Computed values

GGA-PBE run on DyCoPt (P63/mmc) finished: lattice constant a = 4.128 Å, lattice constant c = 7.689 Å
r2SCAN+rVV10 run on Si2C3 (R3m) finished: lattice constant a = 2.776 Å, lattice constant c = 44.62 Å, density = 3.085 g/cm³, mean distance to the nearest neighbour = 1.733 Å, shortest distance from Si to its first shell of neighbours = 1.772 Å, longest distance from Si to its first shell of neighbours = 2.365 Å
GGA-PBEsol run on Pb2CoCdO4 (P4/mmm) finished: lattice constant a = 3.805 Å
GGA-PBE run on L12-ordered Fe3Pt, external pressure of 6 GPa finished: lattice constant a = 3.695 Å, density = 11.93 g/cm³, mean distance to the nearest neighbour = 2.613 Å, shortest distance from Fe to its first shell of neighbours = 2.613 Å, longest distance from Fe to its first shell of neighbours = 2.613 Å, change in volume = -2.929 % [experiment: Fe3Pt (Pm-3m) at ambient pressure: a = 3.73 Å (diffraction)]
GGA-PBE run on WO2S (P4/mmm) finished: lattice constant a = 3.818 Å, lattice constant c = 4.768 Å, density = 5.923 g/cm³, mean distance to the nearest neighbour = 2.028 Å
rev-vdW-DF2 run on WReS4 (P-6m2), external pressure of 1.5 GPa finished: lattice constant a = 3.152 Å, lattice constant c = 12.02 Å, density = 7.999 g/cm³, mean distance to the nearest neighbour = 2.408 Å, shortest distance from Re to its first shell of neighbours = 2.403 Å, longest distance from Re to its first shell of neighbours = 2.403 Å
GGA-PBEsol run on TaPbSe2 (P-6m2), ε_[11-20] = -3%, uniaxial finished: lattice constant a = 3.419 Å, lattice constant c = 9.375 Å, density = 9.754 g/cm³, mean distance to the nearest neighbour = 2.677 Å, shortest distance from Pb to its first shell of neighbours = 3.017 Å, longest distance from Pb to its first shell of neighbours = 3.017 Å [experiment: unstrained TaPbSe2 (P-6m2): a = 3.44, c = 9.35 Å (diffraction)]
PBE+U run on Rb3VO3F2 (Fmm2) finished: lattice constant a = 11.12 Å, lattice constant b = 12.22 Å, lattice constant c = 10.96 Å